First-principles data

GGA-PBEsol predicts that Ta₃Mo₂ in R3̄m (remark: without LO-TO splitting) has a highest Γ-point phonon frequency of 237 cm^-1.
r²SCAN predicts that Ca₂Ta₂O₇ in P1̄ (at the lattice parameters of Ca₂V₂O₇) (remark: without LO-TO splitting) has a highest Γ-point phonon frequency of 943 cm^-1.
Experiment gives BiFeO3 (R3c) an ordered moment of 4.11 μB (rhombohedrally distorted perovskite, single crystal, for Fe). LAK predicts that rhombohedral BiFeO₃ has a largest local magnetic moment (spin contribution) of 4.021 μB.
PET-OMAD-S+D3(BJ) (machine-learned potential) predicts that BeCd2ZnS4 in R3m has a bulk modulus B of 72 GPa.
r²SCAN gives Cr2N in P63/mmc an average DOS within approximately ±0.2 eV of the Fermi level of 0.964 states/eV per atom.
PET-MAD-S 1.6 (machine-learned potential) gives BaAg₂Br₈ in I422 (+1% uniaxial deformation along [110]) (remark: doubtful: it relaxed to a cell whose proportions differ from the given one's by over 8%) a volume of 34 Å³ per atom.
r²SCAN predicts that Be₈SeO₇ in P3m1 has a volume of 8 Å³ per atom.
LDA+U predicts that Sr₄TiSnO₈ in C2/m has a static relative permittivity of 23.
r²SCAN0 gives AlB₂N₃ in P3m1 (under an applied pressure of 4.5 GPa) a calculated E_gap of 5.5 eV.
HSE gives Rh₂PdAuNi₄Ge₄ in I4mm (+0.8% (001) biaxial strain) an average DOS within approximately ±0.4 eV of the Fermi level of 0.192 states/eV per atom, a strain energy per atom of 1.484 meV/atom and a mean in-plane stress σ_∥ (positive = tensile) of 2.166 GPa.
GGA-PBEsol predicts that Nb₄Cu in Fmmm has a frequency of the lowest Γ-point optical mode (negative values denote imaginary frequencies) of 70.43 cm^-1.
SG4 predicts that InGa₅NPBi₄ in Pmm2 (at the lattice parameters of InGa₅NPSb₄) has an average DOS within approximately ±0.4 eV of the Fermi level of 0.129 states/eV per atom.
Measurements on CF4 (C2/c) at ambient pressure find a volume of 13.32 Å³/atom (diffraction). PET-OMAD-S+D3(BJ) (machine-learned potential) predicts that α-CF₄ (under an applied pressure of 2 GPa) has a volume of 11 Å³ per atom.
r²SCAN predicts that InAl₅As₃Bi₃ in P3m1 (at the lattice parameters of InAl₅As₃Sb₃) has an average nearest-neighbor distance ⟨d_NN⟩ of 2.544 Å and a mean distance between the bismuth site and the 4 closest atoms of 2.660 Å.
GGA-PBEsol gives MnFeB₂ in Amm2 (+1.5% (001) biaxial strain) (remark: without LO-TO splitting) a highest Γ-point phonon frequency of 740 cm^-1.
HSE predicts that TiNbMo₃Al in Amm2 has a volume of 16 Å³ per atom.
In experiments on InTe (I4/mcm), the thermal conductivity is 0.5 W/(m K) (300 K, lattice part, approximate) and the thermal conductivity is 1.2 W/(m K) (single crystal, along c, 300 K, less the electrons' part, PPMS thermal transport option). r²SCAN+D3(BJ) predicts that InTe in R3m has a frequency of the lowest Γ-point optical mode (negative values denote imaginary frequencies) of 34.53 cm^-1, a mean phonon thermal conductivity κ_ph at a temperature of 300 K of 5.864 W m-1 K-1, a basal-plane (⊥ c) lattice thermal conductivity at T = 300 K of 8.154 W m-1 K-1, a κ_L along the c axis at 300 K of 1.286 W m-1 K-1 and a κ_l,avg (300 K, no isotope scattering) of 5.962 W m-1 K-1.
PET-OMat-S (machine-learned potential) gives Hg₂Cu₃S₅ in R3m an enthalpy of formation of -0.1 eV atom⁻¹.
r²SCAN+rVV10 gives YGa2AlN4 in I-4 a m_e* of 0.26 mₑ.
r²SCAN predicts that Al3As2N in Cmc21 has a volume of 18 Å³ per atom.
Measurements on B (phase not stated) find a Poisson's ratio of 0.089, a longitudinal speed of sound of 14.2 km/s (ceramic, ultrasonic velocity), a transverse speed of sound of 9 km/s and a Debye temperature of 1250 K. GGA-PBEsol predicts that alpha-rhombohedral B has an elastic stiffness constant C33 of 611.5 GPa, an elastic stiffness constant C44 of 205.7 GPa, a Poisson's ratio (Voigt–Reuss–Hill average) of 0.144, a longitudinal sound velocity v_l (polycrystalline) of 13.99 km s⁻¹, an aggregate shear-wave velocity V_S of 9.022 km s⁻¹ and a Θ_D (elastic) of 1530 K.
r²SCAN gives RbLi₂O₃ in Imm2 a m_e* of 0.89 mₑ.
PET-OMAD-S (machine-learned potential) gives MoRuAu in I4mm a frequency of the lowest Γ-point optical mode (negative values denote imaginary frequencies) of 138.2 cm^-1.
When unstrained PbO (P4/nmm) is measured, the smallest direct gap is 2.84 eV (300 K, optical absorption). HSE gives PbO in Pnma (-1% (100) biaxial strain) a calculated minimum direct energy gap of 2.785 eV.